| formula | symmetry | case | method | remark | result | observed |
|---|---|---|---|---|---|---|
| trigonal lanthanum lutetium oxide | P3m1 | - | SevenNet-l3i5 (machine-learned potential) | without LO-TO splitting | highest zone-center phonon 508 cm⁻¹ | - |
| PbAs2S4 | Pnma | at 2 GPa | HSE06@PBE | - | calculated band gap 1.22 eV | - |
| rhombohedral CoNi4Si10 | R-3m | -3% strain applied along the [0001] axis | DFT-PBE | - | density of states within about 0.4 eV of the Fermi level 0.242 states/eV per atom; energy relative to the unstrained cell 9.110 meV/atom; uniaxial stress, positive in tension -7.543 GPa | - |
| InSbOF5 | C2/m | - | DFT-PBEsol | doubtful | hole mass (harmonic mean over directions) 2.042 m_e | - |
| cubic PbNbO3 | Pm-3m | - | DFT (LDA) | - | density of states within about 0.2 eV of the Fermi level 0.374 states/eV per atom | - |
| rhombohedral TaTi4C5 | R-3m | +3% strain applied along the [0001] axis | DFT-r2SCAN | - | density of states within about 0.2 eV of the Fermi level 0.212 states/eV per atom; energy relative to the unstrained cell 13.75 meV/atom; uniaxial stress, positive in tension 14.34 GPa | - |
| hexagonal cadmium sulfide | - | - | DFT-r2SCAN | - | melting point 1549 K | melting point 1748 K (handbook value) |
| tetragonal CoNi2Al3 | P4/mmm | +2% biaxial (001) strain at constant perpendicular cell length | DFT (LDA) | - | magnetic moment 0.04 μB per atom | - |
| orthorhombic Mg7SSe6 | Imm2 | - | PBE+D3(BJ) | - | formation energy -1.28 eV per atom | - |
| orthorhombic ordered Ge0.5Si0.5O2 | Cmmm | -0.8% strain applied along the [100] axis | PBE+D3 | - | electron effective mass 0.32 electron masses | - |
| tetragonal Fe2CoNi | P4/mmm | - | WC | - | magnetic moment 1.93 μB per atom | - |
| monoclinic ordered Ge1.5Si1.5N4 | Pm | -1.5% strain applied along the [010] axis | PET-MAD-S 1.6 (machine-learned potential) | - | volume 11.2 Å³ per atom | - |